Ni3ZnB2 (C2/m): calculated and measured properties

Poisson's ratio
- calculated, r²SCAN: 0.31
- experiment: 0.29 (ceramic, resonant ultrasound spectroscopy)

Volume
- calculated, PBE: 9.47 Å³/atom
- calculated, r²SCAN: 9.18 Å³/atom
- experiment: 9.49 Å³/atom (293 K, diffraction)